First-principles data

At the DFT-LDA level, a nanosheet of Sb<sub>2</sub>Te<sub>3</sub> (antimony telluride) shows an electron affinity χ of 4.28 eV. At the SevenNet-l3i5 (machine-learned potential) level, GaAlSb<sub>2</sub> [R3m, #160] (-0.75% uniaxial strain along [0001]) shows an energy difference ΔE with respect to the unstrained lattice of 0.283 meV atom⁻¹ and an applied uniaxial stress (σ > 0 for tension) of -0.403 GPa. At the r²SCAN level, half-Heusler ScNiBi (-2.4% biaxial strain in the (001) plane) shows a computed bandgap energy of 0.17 eV. At the r²SCAN level, RuRh [C2, #5] (at 4 GPa) shows a computed bandgap energy of 0.00 eV. At the MACE-MPA-0 (machine-learned potential) level, Pd<sub>2</sub>CoNiSn<sub>2</sub>Si<sub>2</sub> [Pm, #6] shows a lowest optical-branch frequency at the BZ center (negative for an imaginary mode) of 71.23 cm^-1. According to r²SCAN, TaNbP<sub>2</sub> [P3m1, #156] (remark: doubtful: it includes the strain energy of another functional's geometry) has an enthalpy of formation of -0.21 eV/atom. At the GGA-PBEsol level, a sheet of VFeBr6 (-0.8% biaxial strain in its plane) (remark: not the ground state; doubtful) shows a D(E) averaged from about 0.2 eV below to about 0.2 eV above E<sub>F</sub> of 1.635 states/eV per atom, a spin polarisation near the Fermi level of -0.29 % and an energy difference ΔE with respect to the unstrained lattice of 35.16 meV atom⁻¹. At the vdW-DF-cx level, CdZnSe2 [R3m] (+1% biaxial strain in the (0001) plane) (remark: without LO-TO splitting) shows a top zone-centre optical mode of 221 cm^-1. At the DFT-LDA level, trigonal tellurium (-1.5% biaxial strain in the (11-20) plane) (remark: without LO-TO splitting) shows a top zone-centre optical mode of 128 cm^-1. Experiment gives unstrained Te (P3221) a highest zone-centre phonon of 141 cm⁻¹ (Raman at room temperature). At the GGA-PBE level, Sn<sub>3</sub>SiO<sub>8</sub> [Cmmm, #65] (+3% uniaxial strain along [001], other dimensions held) (remark: doubtful) shows a static k value of 15.3. At the GGA-PBE level, Ga<sub>3</sub>Al<sub>2</sub>Sb<sub>5</sub> [R3m, #160] shows a computed minimum vertical band gap of 0.305 eV. As measured, Al0.4Ga0.6Sb (alloy, F-43m) has a band gap of 1.16 eV (300 K, cast ingot, p-type 8.6e17 to 2.8e18 cm-3, optical). At the HSE03 level, GeHfO<sub>4</sub> [F-43m, #216] shows a computed minimum vertical band gap of 5.919 eV. At the HSE level, GeSi4 [R-3m] shows a computed minimum vertical band gap of 1.939 eV. At the PET-MAD-S 1.6 (machine-learned potential) level, Pb<sub>2</sub>NbZrO<sub>6</sub> [P4/mmm, #123] (-3% biaxial strain in the (001) plane) shows an energy difference ΔE with respect to the unstrained lattice of 31.61 meV atom⁻¹ and a ⟨σ<sub>∥</sub>⟩ (tension positive) of -13.02 GPa. At the PET-OMat-S (machine-learned potential) level, Ti<sub>2</sub>AlGaO<sub>6</sub> [R3, #146] (+3% biaxial strain in the (0001) plane, other dimensions held) shows an energy difference ΔE with respect to the unstrained lattice of 25.14 meV atom⁻¹ and a ⟨σ<sub>∥</sub>⟩ (tension positive) of 11.85 GPa. At the GGA-PBE level, tetragonal lead titanate [P4mm, #99] (+1% biaxial strain in the (001) plane) shows a strain perpendicular to the (001) plane of -2.228 %.